First-principles data

1. Ti3Ir2PdZnIn2 in Amm2, #38: DFT (r2SCAN) density of states within about 0.2 eV of the Fermi energy 0.493 states/eV per atom
2. C2N4O4Se3 in C2/c: r²SCANh calculated minimum direct band gap 1.843 eV
3. Rh6FeCuGa8 in I4/mmm, #139: DFT (r2SCAN) density of states within about 0.4 eV of the Fermi energy 0.327 states/eV per atom, spin polarisation near the Fermi level -0.60 %, maximum spin magnetic moment on a single atom 1.964 μ_B
4. K2TeBrCl5 in I4mm, #107, [100] axis strained uniaxially by +2.4%: PET-OMat-S (machine-learned potential) ΔE vs. the undeformed cell 0.669 meV per atom, applied uniaxial stress (σ > 0 for tension) 0.262 GPa
5. stannite Cu2HgGeS4, (100) biaxial strain, ε = +2%: r²SCAN+D3(BJ)-ATM+SOC mean atomic volume 19.9 Å^3/atom [expt.: unstrained Cu2HgGeS4 (I-42m): volume 19.84 Å³/atom (diffraction)]
6. NaCdCO3F in P-6m2, #187: DFT (r2SCAN) theoretical density 3.873 g cm⁻³, mean nearest-neighbour distance 1.727 Å, a-axis length 4.989 Å, cell parameter along the c axis 4.265 Å, avg. NN distance at the Na site (9 neighbors) 2.733 Å
7. Cs3CrO8 in I-42m, #121: DFT-PBEsol maximum spin magnetic moment on a single atom 1.100 μ_B, median ħω of optical transitions 8.521 eV
8. MnFe2Sn in P4/mmm, #123: SevenNet-0 (machine-learned potential) (remark: doubtful: it relaxed to a cell whose proportions differ from the given one's by over 8%) ΔEf 0.10 eV per atom
9. Ru4IrCoSi2 in P-4m2: DFT (LDA) (remark: doubtful) ΔEf -0.05 eV per atom
10. Mg4ZnS5 in R3m, #160: PET-OMAD-S (machine-learned potential) mean atomic volume 21.8 Å^3/atom
11. SrMgZnSb2 in Cmc21: TPSS (remark: doubtful: it includes the strain energy of another functional's geometry) ΔEf -0.61 eV per atom
12. Mo4Cr3WMn4Ga4 in P-43m, #215: DFT (r2SCAN) (remark: doubtful) mean atomic volume 14.6 Å^3/atom